We ran DFT (r2SCAN) on Ta substituting for Zr in Hf3ZrBi2P2 [P3m1] (1 in 4) and found that its cell length a is 3.838 Å, its cell parameter along the c axis is 13.33 Å, its average distance from the dopant site to its 3 nearest neighbors is 2.503 Å and its atomic volume change ΔΩ/Ω0 is -0.860 %.

We ran r²SCAN+rVV10 on the neutral Va_Fe defect (site 3 of 3) in Fe2Ge3 [P-4c2, no. 116] (40-atom simulation cell, Ge-rich chemical potentials) (remark: doubtful: it includes the strain energy of another functional's geometry) and found that its formation enthalpy is 1.64 eV.

We ran hybrid DFT (HSE06) on the Bi2In2CuAg(110) surface [F222, no. 22] (9.7 Å thick film) and found that its density of states N(E) averaged over approximately EF ± 0.2 eV is 0.375 states/eV per atom.

We ran hybrid DFT (HSE06) on YCu2Zn [Pnma] and found that its density of states N(E) averaged over approximately EF ± 0.4 eV is 0.423 states/eV per atom.

When an isolated sheet of HfSSe [C2/c, no. 15] (2 layers thick) is calculated with r²SCAN+D3(BJ), the direction-averaged hole mass mh (harmonic mean) is 0.239 m0.

We ran DFT (PBEsol) on Ni2Nb [P63/mmc, no. 194] and found that its cell volume per atom is 12.5 A^3/atom.

When Ru2B3C [Fmm2, no. 42] is calculated with DFT (PBEsol) (remark: doubtful: the cell and its end members may not have kept one structure), the ΔH_mix relative to RuB2 (Pmmn) and RuC2 (Pmmn) is 130.3 meV per atom.

We ran DFT (r2SCAN) on the Sn4Zn2Sr3(010) surface [C2/m, no. 12] (9.3 Å thick film) and found that its density of states N(E) averaged over approximately EF ± 0.2 eV is 0.406 states/eV per atom.

When Sn2CaTe3 [P-3m1, no. 164] is calculated with WC, the direction-averaged hole mass mh (harmonic mean) is 0.134 m0.

We ran DFT (r2SCAN) on the AlNiCa(010) surface [Pbcm, no. 57] (11.2 Å thick film) and found that its average distance from each atom to its closest neighbor is 2.567 Å, its distance between the top and bottom atomic planes of the slab is 10.37 Å and its smallest interatomic separation is 2.322 Å.

We ran hybrid DFT (HSE06) on the (11-20) surface plane of BaTiSe3 (barium titanium selenide) [P3m1, no. 156] (6.8 Å thick film) and found that its theoretical band gap Eg is 2.06 eV. Experiment gives bulk BaTiSe3 (P31c) a band gap of 0.2 eV (lowest absorption edge in polarised infrared transmission).

When ordered Cr3Sn0.25Si0.75 [Fm-3, no. 202] is calculated with MACE-MPA-0 (machine-learned potential), the cell volume per atom is 11.9 A^3/atom.